First-principles data

compound & space group & system & method & cell volume per atom [Å^3/atom] & measured \\
\hline
monoclinic P$_4$O$_3$S$_3$ & C2, no. 5 & - & r²SCAN+D3(BJ)-ATM & 18.8 & - \\
hexagonal VBiP$_2$Br$_2$ & P$\bar{6}$m2, no. 187 & - & DFT (LDA) & 22.8 & - \\
cubic InLi$_2$Tm & Fm$\bar{3}$m, no. 225 & - & DFT-PBEsol & 20.3 & - \\
orthorhombic Sn$_2$Cu$_3$Ni$_3$ & Pmm2, no. 25 & +1.2% uniaxial strain along [001] & DFT-PBE & 13.7 & - \\
tetragonal Co$_6$WTa & P4/mmm, no. 123 & - & DFT-PBE & 11.8 & - \\
V3PdCu3Zn & P4mm & - & DFT (LDA) & 12.2 & - \\
ordered W$_{0.5}$Mo$_{0.5}$PI & Pmc2$_{1}$, no. 26 & under uniaxial strain of +2% in the [001] direction & r²SCAN+D3(BJ) & 22.6 & - \\
rhombohedral MgB$_2$HfO$_6$ & R$\bar{3}$, no. 148 & - & DFT-PBE & 10.1 & - \\
monoclinic ZnSiO$_3$ (zinc metasilicate) & C2/m, no. 12 & - & DFT (LDA) & 9.2 & ZnSiO3 (C2/c): volume 11.05 Å³/atom (diffraction) \\
rhombohedral Al$_2$YLaO$_6$ & R32, no. 155 & -0.5% biaxial strain in the (0001) plane & SevenNet-0 (machine-learned potential) & 10.7 & - \\
trigonal Ca$_3$SiSe & P3m1, no. 156 & - & DFT (LDA) & 27.0 & - \\
rhombohedral GeSi$_6$C$_7$ & R3m, no. 160 & at 4.5 GPa & rev-vdW-DF2 & 10.7 & - \\
HfWC2 & P4/mmm & - & DFT-PBEsol & 11.1 & - \\
cubic TiGeO$_4$ & F$\bar{4}$3m, no. 216 & - & DFT-PBEsol & 22.6 & - \\
tetragonal Sn$_6$Ni$_2$Co & I4/mmm, no. 139 & -2.4% biaxial strain in the (001) plane & CHGNet 0.3.0 (machine-learned potential) & 19.9 & - \\
high quartz (silicon dioxide) & - & -3% uniaxial strain along [1-100] & Tersoff (force field) & 14.1 & unstrained SiO2 (P6222): volume 13.23 Å³/atom (diffraction) \\